Formula  Space group  System  Functional  Remark  Result  experiment
NbMoSn2S8  C2/m  -  MACE-MPA-0 (machine-learned potential)  -  VRH shear modulus G 22.68 GPa; VRH-averaged elastic modulus E 56.86 GPa; Poisson's ratio from the Hill-averaged bulk and shear moduli 0.254; longitudinal wave velocity of the polycrystalline aggregate 4.039 km s⁻¹; vt (polycrystal) 2.321 km s⁻¹; Debye temperature ΘD from the average sound velocity 272.1 K  -
monoclinic Mg8Pd2Ag4SnSi  C2/m, no. 12  -  PET-MAD-S 1.6 (machine-learned potential)  -  atomic volume 17.9 Å³ per atom  -
rhombohedral Ga6AsBi5  R3, no. 146  constrained to the Ga6AsSb5 lattice  r²SCAN  -  average distance from each atom to its closest neighbor 2.558 Å; mean bond length between the Bi site and its 4 nearest neighbours 2.666 Å  -
La2SnBr2  P-3m1  -  rev-vdW-DF2  -  minimum optical phonon frequency ω_min at the Γ point (imaginary modes negative) 66.39 1/cm  -
tetragonal Fe5PtZnNi3  P4mm, no. 99  -  PBEsol  -  formation energy -0.04 eV/atom  -
Sc4SSeTe4  Cm  -  HSEsol  -  theoretical band gap 1.23 eV  -
triclinic Cd3Hg5O8  P1, no. 1  under an applied pressure of 8 GPa  evGW0@PBEsol  -  theoretical band gap 1.39 eV  -
hexagonal YPO4  P6222, no. 180  -  evGW@r2SCAN  -  theoretical minimum vertical band gap 8.160 eV  YPO4 (I41/amd): optical gap 8.55 eV (powder, 7 K, exciton peak in VUV luminescence excitation spectrum)
PtPd6Au  P4/mmm  -  EAM (force field)  -  VRH shear modulus G 49.67 GPa; VRH-averaged elastic modulus E 137.0 GPa; C11 231.2 GPa; C12 172.2 GPa; C13 167.7 GPa; C33 222.3 GPa  -
trigonal Cd6S2SeTe3  P3m1, no. 156  +2% uniaxial deformation along [0001]  r²SCAN  -  energy difference ΔE with respect to the unstrained lattice 2.116 meV/atom; uniaxial tensile stress (negative in compression) 1.204 GPa  -
trigonal Au2In2Sb  P3m1, no. 156  -  LDA  doubtful: it includes the strain energy of another functional's geometry  formation energy 0.05 eV/atom  -
triclinic CH3N3O2Se  P-1, no. 2  -  rVV10  doubtful  directionally averaged hole effective mass (harmonic mean) 3.723 m_0  -
W2Co3Cu  R-3m  -  PET-OMat-S (machine-learned potential)  -  formation energy 0.12 eV/atom  -
trigonal Zn2SnTe3  P-3m1, no. 164  -  r²SCAN  -  theoretical density 6.725 g/cc; average distance from each atom to its closest neighbor 2.931 Å; lattice constant a 4.184 Å; lattice parameter c 10.30 Å; mean bond length between the Zn site and its 6 nearest neighbours 2.898 Å  -
tetragonal MgHg2Be2S5  I-4m2, no. 119  -  PET-OMat-S (machine-learned potential)  -  K0 64 GPa  -
monoclinic C12H8AgN5Te3  C2, no. 5  -  HSE06+D3(BJ)  -  theoretical minimum vertical band gap 1.185 eV; directionally averaged hole effective mass (harmonic mean) 0.658 m_0  -
orthorhombic Zr2OF5  Imm2, no. 44  constrained to the Ti2OF5 lattice  r²SCAN  -  average distance from each atom to its closest neighbor 2.023 Å; mean bond length between the Zr site and its 6 nearest neighbours 2.050 Å  -
tetragonal RbKBrI  P4/mmm, no. 123  -  PBEsol  -  C13 3.53 GPa; C33 29.63 GPa; C44 3.50 GPa; Poisson's ratio from the Hill-averaged bulk and shear moduli 0.285; longitudinal wave velocity of the polycrystalline aggregate 2.554 km s⁻¹; vt (polycrystal) 1.400 km s⁻¹  -
triclinic Ag3Te6BrCl2  P1, no. 1  under an applied pressure of 1.5 GPa  PBEsol  -  maximum distance from Cl to its first-shell neighbors 3.014 Å; volume change -6.077 %  -
trigonal Ta2MoS2Se4  P3m1, no. 156  -  MS0  -  N(E) within ~0.2 eV of EF 0.512 states/eV per atom  -
Sc2S2Te  I4/mmm  -  r²SCAN  -  theoretical density 3.954 g/cc; average distance from each atom to its closest neighbor 2.732 Å; lattice constant a 4.278 Å; lattice parameter c 12.93 Å; mean bond length between the Sc site and its 4 nearest neighbours 2.523 Å  -
orthorhombic Nb5Sb  Cmmm, no. 65  -  PET-MAD-S 1.6 (machine-learned potential)  -  VRH shear modulus G 52.04 GPa; VRH-averaged elastic modulus E 140.1 GPa; Poisson's ratio from the Hill-averaged bulk and shear moduli 0.346; longitudinal wave velocity of the polycrystalline aggregate 5.021 km s⁻¹; vt (polycrystal) 2.438 km s⁻¹; Debye temperature ΘD from the average sound velocity 308.2 K  -
NpIr2  R-3m  -  SCAN+rVV10  -  N(E) within ~0.4 eV of EF 2.108 states/eV per atom; max. atomic spin moment ms 3.438 Bohr magnetons  NpIr2 (cubic Laves phase (MgCu2 type), Fd-3m): ordered moment 0.6 μB (for Np, neutron diffraction or Mössbauer)
hexagonal Hf3Pt2FeAl3  P-62m, no. 189  -  optB88-vdW  -  atomic volume 16.9 Å³ per atom  -